First-principles data

Compound  Space group  Case  Method  Remark  Cell volume per atom [Å3/atom]  experiment
YPt₂Al  P6₃/mmc  -  PET-OMat-S (machine-learned potential)  -  18.9  -
Y₂Ni₃P₄  P4̄m2  -  PET-OMat-S (machine-learned potential)  -  15.2  -
1T-tantalum diselenide  -  -  rev-vdW-DF2  -  22.3  TaSe2 (P63/mmc): volume 21.58 Å³/atom (diffraction)
CsMgSbBr₆  P312  pressurized to 6 GPa  PET-OMat-S (machine-learned potential)  -  31.0  -
RuCuP  F4̄3m  -  optB88-vdW  -  14.0  -
RbKBr2  Fm-3m  -  SOGGA  -  32.0  -
KBrCl₂  R3̄m  -  DFT-LDA  -  25.4  -
IrPt₂Al₂  P3̄m1  pressurized to 5 GPa  WC  -  14.8  -
BeScAlSe₄  I4̄  -  BEEF-vdW  -  25.3  -
FrBiBr₆  R3̄  +0.75% (112̄0) biaxial strain  HSE  -  40.9  -
Al₂Se₅  C2/m  -  rVV10  -  25.7  -
Al₄PAs₂Sb  I4̄2m  -  WC  -  24.1  -
SrRu₂O₆  P3̄1m  -1.5% (0001) biaxial strain  HSE  -  13.5  -
Hg₂Cd₃S₃Te₂  R3m  -  PET-OMat-S (machine-learned potential)  -  30.3  -
Hf₂W  I4/mmm  -  rMS-RPBEl  -  19.6  -
SrPdCuGe₂  I4̄m2  pressurized to 4 GPa  GGA-PBEsol  -  18.0  -
ordered Cd₀.₆Mg₀.₄S  R3m  -  r²SCAN  -  24.3  -
Cd₂Sn₂SeTe₃  R3m  -  rev-vdW-DF2  -  29.7  -
HfTi3Si2C6  P3m1  -1.5% biaxial strain in the (0001) plane  GGA-PBEsol  -  12.2  -
Rb₂NaIrCl₆  Fm3̄m  -  MACE-MPA-0+D3(BJ) (machine-learned potential)  -  26.3  -
B₄P₃Sb  P3m1  uniaxial strain ∥ [11̄00]: -0.5%  HSE12s  -  13.0  -
In₃Ga₅P₂As₆  R3m  pressurized to 2 GPa  r²SCANh+SOC  -  23.4  -
ZrGaZn₂  I4/mmm  -  HSE  -  17.2  -
Mn₃Ir  Pm3̄m  -  DFT-LDA  doubtful  11.1  -